First-principles data

According to DFT-LDA, monoclinic Zr₂CN (C2/m, #12) has an average volume per atom of 12 Å3/atom.
At the DFT-LDA level, orthorhombic nickel monosilicide (Pmmn, #59) (-0.75% uniaxial strain parallel to [100]) shows an average volume per atom of 11 Å3/atom. Experimentally, unstrained NiSi (Pnma) has a volume of 12.09 Å³/atom (diffraction).
At the PET-OMat-S (machine-learned potential) level, cubic dipalladium silicide (Fm3̄m, #225) (+1.5% (001) biaxial strain) shows an average volume per atom of 16 Å3/atom. Experiment gives unstrained Pd2Si (P-62m) a volume of 13.94 Å³/atom (diffraction).
According to DFT (PBE), hexagonal MgNi₆Si₆ (P6/mmm, #191) has an average volume per atom of 12 Å3/atom.
According to DFT (PBEsol), HfTi2VO8 (Pmmm) (-1% uniaxial strain along [001]) has an average volume per atom of 11 Å3/atom.
According to CHGNet 0.3.0 (machine-learned potential), hexagonal MgZn (P6₃/mmc, #194) (-1% (0001) biaxial strain) has an average volume per atom of 18 Å3/atom.
At the MACE-MPA-0 (machine-learned potential) level, trigonal Co₅Pd (P3̄m1, #164) (-0.8% uniaxial strain parallel to [11̄00]) shows an average volume per atom of 12 Å3/atom.
At the DFT-LDA level, B2 thallous chloride shows an average volume per atom of 25 Å3/atom. As measured, it has a volume of 29.68 Å³/atom (diffraction).
According to DFT (PBEsol), tetragonal RbAgO (I4/mmm, #139) (initial structure: I4̄m2) has an average volume per atom of 24 Å3/atom. As measured, it has a volume of 23.74 Å³/atom (diffraction).
According to DFT (PBE), hexagonal BaCr₂Zn₉ (P6/mmm, #191) has an average volume per atom of 18 Å3/atom.
According to MACE-MPA-0 (machine-learned potential), tetragonal Fe₉PtPd₂ (P4/mmm, #123) (-1% (001) biaxial strain) has an average volume per atom of 13 Å3/atom.
According to vdW-DF-cx, monoclinic WPtS₄ (P2/m, #10) has an average volume per atom of 18 Å3/atom.
According to PBE+D4, trigonal CdZnSSe (P3m1, #156) has an average volume per atom of 24 Å3/atom.
At the DFT (PBEsol) level, monoclinic ZrVSi₂ (P2₁/m, #11) shows an average volume per atom of 15 Å3/atom.
According to PET-MAD-S 1.6 (machine-learned potential), rhombohedral GaInPSb (R3m, #160) (-0.8% uniaxial strain parallel to [0001]) has an average volume per atom of 27 Å3/atom.
At the MACE-MPA-0 (machine-learned potential) level, rhombohedral Hf₂CSi (R3̄m, #166) shows an average volume per atom of 16 Å3/atom.
At the DFT-LDA level, monoclinic H₄MgZnO₄ (C2/m, #12) (+0.75% uniaxial strain parallel to [010]) shows an average volume per atom of 7 Å3/atom.
At the r2SCAN meta-GGA level, tetragonal Sr₂TiSnO₆ (I4/m, #87) (pressurized to 6 GPa) shows an average volume per atom of 12 Å3/atom.
At the MACE-MPA-0 (machine-learned potential) level, monoclinic Sn₂CGe (Pm, #6) (pressurized to 12 GPa) shows an average volume per atom of 17 Å3/atom.
At the SevenNet-l3i5+D3(BJ) (machine-learned potential) level, Sn2GeSiO8 (I-4) shows an average volume per atom of 10 Å3/atom.
At the revTPSS level, cubic platinum monogermanide (F4̄3m, #216) shows an average volume per atom of 21 Å3/atom. In the lab, PtGe (Pnma) shows a volume of 16.08 Å³/atom (diffraction).
At the GFN1-xTB (tight binding) level, monoclinic In₅P₃As₂ (Cm, #8) (+1.2% uniaxial strain parallel to [010]) shows an average volume per atom of 27 Å3/atom.
At the DFT (PBE) level, rhombohedral Mn₂NiAuPb₂ (R3m, #160) shows an average volume per atom of 21 Å3/atom.
According to DFT (PBEsol), ferroelectric LiNbO3 (R3c) has an average volume per atom of 11 Å3/atom. Experiment gives it a volume of 10.63 Å³/atom (293 K, diffraction).
According to DFT (PBE), trigonal Al₈N₅P₃ (P3m1, #156) has an average volume per atom of 14 Å3/atom.
At the DFT (PBE) level, LaLuS2Cl2 (R3m) (at 6 GPa) shows an average volume per atom of 23 Å3/atom.
According to GFN1-xTB (tight binding), monoclinic In₂Ga₂AlP₅ (Cm, #8) (+1% (010) biaxial strain) has an average volume per atom of 24 Å3/atom.
At the SevenNet-l3i5 (machine-learned potential) level, tetragonal CrCuHgZn (P4mm, #99) (pressurized to 8 GPa) (remark: doubtful: it relaxed to a cell whose proportions differ from the given one's by over 8%) shows an average volume per atom of 14 Å3/atom.
At the DFT (PBEsol) level, HgZnSeTe (R3m) (-2% biaxial strain in the (10-10) plane) shows an average volume per atom of 28 Å3/atom.
At the PET-MAD-S 1.6 (machine-learned potential) level, Mg2Hg4S3Te3 (P3m1) shows an average volume per atom of 29 Å3/atom.
At the MACE-MPA-0 (machine-learned potential) level, trigonal TlGaPAs (P3m1, #156) (-1% uniaxial strain parallel to [0001]) shows an average volume per atom of 26 Å3/atom.
According to r2SCAN meta-GGA, hexagonal Ta₂NbV₃N₆ (P6̄, #174) (+3% (0001) biaxial strain) has an average volume per atom of 11 Å3/atom.